| formula | symmetry | system | method | remark | result |
|---|---|---|---|---|---|
| pyrochlore Y2Ru2O7 | - | interstitial H | r2SCAN | - | volume that one added H atom takes up 4.9 Å³; change of the cell's net moment with one H atom added 0.30 μB |
| YbMgAu | Pnma, orthorhombic | - | r2SCAN | - | bulk modulus 62 GPa |
| Mn4RhS8 | C2/m, monoclinic | - | r2SCAN | - | volume 17.5 Å³ per atom |
| β-Rb2CO3 | - | (010) face | r2SCAN | - | surface energy 0.20 J/m² |
| LuGaO3 | P6_3cm, hexagonal | - | a search for surface states (r²SCAN) | - | computed reach of empty surface states into the gap 0.00 eV; computed reach of filled surface states into the gap 0.15 eV; computed part of the gap that surface states fill 0.15 eV |
| wolframite-type MgWO4 | P2/c | neutral W vacancy | r2SCAN | - | change of the net moment by a vacancy 0.00 μB |
| scheelite ZrGeO4 | - | neutral O monovacancy | HSE06 | - | change of the net moment by a vacancy 0.00 μB |
| Fe5Sn2B | I4/mcm, tetragonal | - | r2SCAN | - | formation energy 0.18 eV per atom |
| Cd5Sn | P-6m2 | - | r²SCAN+rVV10 | - | volume 22.2 Å³ per atom |
| V5Sb4 | I4/m | no spin | r2SCAN | - | density 7.36 g/cm³; cohesive energy 3.89 eV/atom; states at Fermi level 0.739 per eV per atom |
| Mn2VO5 | C2/c, monoclinic | - | r²SCAN+U | - | volume 12.3 Å³ per atom |
| La3YO6 | R-3, rhombohedral | - | PBEsol ΔSCF, scaled to measurement | - | estimated energy of Ce³⁺'s lowest 4f-5d absorption 3.23 eV |
| Ag2Al2SeS3 | C2, monoclinic | - | DD-r²SCANH with spin-orbit coupling | - | excess of the least direct gap over the band gap by DD-r2SCANH 0.01 eV |
| NbCo2B4 | Immm, orthorhombic | (110) face, NM calculation | r2SCAN | - | surface energy 2.64 J/m² |
| GdNi2Ga | Pna2_1, orthorhombic | - | r2SCAN | the magnetic order is undecided | largest atomic moment 7.04 μB; magnetisation 1.31 T; size of the spin polarisation at Fermi level 15 %; lead of parallel spins over the best other order 3 meV per magnetic atom |
| spinel Ni2GeO4 | - | - | r²SCAN+U+rVV10 | - | computed least direct gap 2.81 eV |